{"formula": "matlockite (PbFCl)", "sg": "P4/nmm", "case": "at 2 GPa", "xc": "PBEsol", "atomic volume [Å^3/atom]": 19, "observed": "PbFCl (P4/nmm) at ambient pressure: volume 20.32 Å³/atom (diffraction)"}
{"formula": "zinc blende ZnO", "xc": "GW (G₀W₀@PBE)", "theoretical E_g [eV]": 1.7, "observed": "band gap 3.27 eV (zinc blende)"}
{"formula": "Pt2NiCu3", "sg": "Cm", "xc": "SevenNet-0 (machine-learned potential)", "atomic volume [Å^3/atom]": 13}
{"formula": "Ca2NH", "sg": "P-3m1", "case": "in the unit cell of Ca2NF", "xc": "SevenNet-0+D3(BJ) (machine-learned potential)", "elastic stiffness constant C44 [GPa]": 19.80}